Crystal; Space group; System; Method; Remark; Result; measured
Ca3YPt4; I4/mmm; -; r2SCAN+D3(BJ); -; density of states within about 0.2 eV of the Fermi level 0.298 states/eV per atom; -
CH6F6N3As; R-3m; at 6 GPa; rVV10; -; lowest optical phonon at the zone centre (negative if imaginary) 93.12 cm⁻¹; -
Hf2NbGa; Cmcm; -; HISS; -; density of states within about 0.2 eV of the Fermi level 0.595 states/eV per atom; -
NiIn2AlO6; R3; -; PBEsol; -; volume 10 Å³/atom; -
UPd2Si2; I4/mmm; -; PBEsol; -; "transverse speed of sound in a polycrystal 2.504 km/s; elastic Debye temperature 328.9 K"; -
fluorite-type cobalt disilicide; -; -; r2SCAN; -; "elastic constant C44 101.1 GPa; Poisson's ratio (Hill average) 0.327; longitudinal speed of sound in a polycrystal 7.716 km/s; transverse speed of sound in a polycrystal 3.913 km/s; elastic Debye temperature 562.6 K"; C44 84 GPa (single crystal, 298 K, ultrasonic), Debye temperature 510 K
montroydite (mercury oxide); -; -; DD-r2SCANH; -; "onset of strong absorption (10 per μm) 3.674 eV; reflectance at 589 nm 16.95 %; refractive index at 589 nm 2.400; extinction coefficient at 589 nm 0.000; refractive index at 193 nm 2.262; extinction coefficient at 193 nm 1.325"; refractive index 2.5 (293 K)
Ga4NP2As; Pm; -; PBEsol; -; "lattice constant a 6.081 Å; lattice constant b 3.705 Å; lattice constant c 6.450 Å; density 4.910 g/cm³; mean distance to the nearest neighbour 2.172 Å; β of the conventional cell 90.44 °"; -
Ta2HfS2Se4; P3m1; -; r2SCAN+D3(BJ); -; "lattice constant a 3.470 Å; lattice constant c 19.61 Å; density 7.474 g/cm³; mean distance to the nearest neighbour 2.579 Å; shortest distance from Hf to its first shell of neighbours 2.540 Å; longest distance from Hf to its first shell of neighbours 2.541 Å"; -
RhCo3Ag3Cu; P-4m2; -1.5% biaxial strain in the (110) plane; PBEsol; -; strain normal to the (110) plane 1.606 %; -
Y2OsPt3Si4; P-4m2; -; r2SCAN; -; energy of formation -1.1 eV/atom; -
Ca2Ag2MnNi7; Pm; -; MACE-MPA-0 (machine-learned potential); without LO-TO splitting; top optical phonon 243 cm-1; -
Sc2AsTe; R-3m; +3% uniaxial strain along [11-20]; HSE06; -; "density of states within about 0.2 eV of the Fermi level 0.393 states/eV per atom; mean Fermi velocity 5.523 10⁵ m/s; energy relative to the unstrained cell 7.243 meV/atom; uniaxial stress, positive in tension 3.323 GPa"; -
germanium(IV) bromide (GeBr4); C2/c; -; rev-vdW-DF2; -; volume 34 Å³/atom; GeBr4 (P21/c): volume 34.68 Å³/atom (93 K, diffraction)
C6H16ClIN2Zn; C2/c; at 3 GPa; r2SCAN+D3(BJ); -; volume 9 Å³/atom; C6H16ClIN2Zn (C2/c) at ambient pressure: volume 10.90 Å³/atom (100 K, diffraction)
Nb4W2Ta3; P-3m1; -; r2SCAN; -; volume 17 Å³/atom; -
SnRhF6; R-3; -; SevenNet-l3i5 (machine-learned potential); -; volume 14 Å³/atom; -
germanium monoselenide (GeSe); F-43m; -; HSE06; doubtful: it includes the strain energy of another functional's geometry; energy of formation 0.1 eV/atom; GeSe (Pnma): formation enthalpy -50.3 kJ/mol (298.15 K)
urea (CH4N2O); -; at 1 GPa; LDA; -; volume 8 Å³/atom; CH4N2O (P-421m) at ambient pressure: volume 9.23 Å³/atom (81 K, diffraction)
V2Rh; I4/mmm; -; BEEF-vdW; -; volume 14 Å³/atom; -
In2Ni3As; R-3m; -; HSEsol; -; calculated band gap 0.0 eV; -
octahydridosilsesquioxane (Si2O3H2); -; -; rev-vdW-DF2; -; volume 12 Å³/atom; volume 12.80 Å³/atom (29 K, diffraction)
Li3GaTe4; I-42m; -; PBEsol; without LO-TO splitting; top optical phonon 432 cm-1; -
Cu3TlS6; Cmmm; -; MS-B86bl; doubtful: it relaxed to a cell whose proportions differ from the given one's by over 8%; density of states within about 0.2 eV of the Fermi level 0.682 states/eV per atom; -